Calculated properties

| Crystal | Symmetry | Case | Functional | Remark | Result | lab value |
|---|---|---|---|---|---|---|
| ordered Sn0.25Si0.75C | P-43m, #215 | nitrogen on the carbon site (NC), 1/16 substitution | DFT (PBE) | - | substitution energy E_sub -0.04 eV | - |
| FeNi3 (100) surface | I4/mmm, #139 | 3.5 Å thick layer | PW91 | - | work function Φ 4.51 eV | - |
| Sb4Se3Te2S | Pm | - | PBE+D3(BJ) | - | Te–neighbour distance averaged over the 3 closest atoms 3.028 Å; S–neighbour distance averaged over the 3 closest atoms 2.697 Å | - |
| SnCdPt2 | P-6m2, #187 | neutral missing tin atom (VSn), 32 atoms/cell | LAK | - | mean density of states in a window of roughly ±0.4 eV centred on EF 0.317 states/eV per atom | - |
| Hf5C2N3 | C2/m, #12 | - | DFT (PBE) | - | cell parameter a 10.75 Å; b lattice parameter 3.241 Å; c-axis length 7.938 Å | - |
| InBi2SbTe6 | Cm, #8 | - | SevenNet-l3i5 (machine-learned potential) | doubtful: it includes the strain energy of another functional's geometry | enthalpy of formation -0.21 eV atom⁻¹ | - |
| ordered Ga0.5Al1.5O3 | R3, #146 | neutral missing oxygen atom (VO) (site 1 of 2), 40 atoms/cell | HSE06 hybrid DFT | - | calculated largest Eg near the Fermi energy 5.200 eV; calculated energy separation between the highest filled and lowest empty states 5.200 eV | Ga0.5Al1.5O3 (alloy, R-3c): band gap 7.88 eV (film, XPS energy-loss onset) |
| hexagonal GeSb4Te7 | P-3m1, #164 | lead on the antimony site (PbSb) (site 1 of 2), 1/16 substitution | rev-vdW-DF2 | - | substitution energy E_sub -0.28 eV | - |
| MgZrInC | P-6m2 | O substituting for C, 1 in 8 | DFT-LDA | doubtful: the cell isn't fully relaxed | mean density of states in a window of roughly ±0.4 eV centred on EF 0.278 states/eV per atom | - |
| Sc2AlN3 | C2/m, #12 | - | DFT-LDA | - | enthalpy of formation -2.05 eV atom⁻¹ | - |
| WTiO4 | P2/c | - | MACE-MPA-0 (machine-learned potential) | doubtful: it relaxed to a cell whose proportions differ from the given one's by over 8% | K0 199 GPa | - |
| HgZnTe2 | R3m | - | PBE+D3 | doubtful: it includes the strain energy of another functional's geometry | enthalpy of formation -0.24 eV atom⁻¹ | - |
| rock-salt PbSe (001) surface | Fm-3m, #225 | 9.2 Å thick layer | HSE06@PBE | - | calculated band gap 1.08 eV | bulk PbSe (cubic, Fm-3m): band gap 0.27 eV (300 K) |
| YNaF4 (11-20) surface | R-3m, #166 | 5.7 Å thick layer | PET-MAD-S 1.6+D3(BJ) (machine-learned potential) | - | γ_surf 0.78 J/m2 | - |
| VSi2 | - | (0001)-oriented slab, ~10 Å thick | DFT (PBEsol) | - | mean density of states in a window of roughly ±0.2 eV centred on EF 0.657 states/eV per atom; spin polarisation near the Fermi level -7.08 %; maximum local spin moment 0.894 μ_B | - |
| LiNH2O3 | P21/c | sheet, 1 layer | r2SCAN meta-GGA | - | CBM depth below vacuum 3.63 eV | - |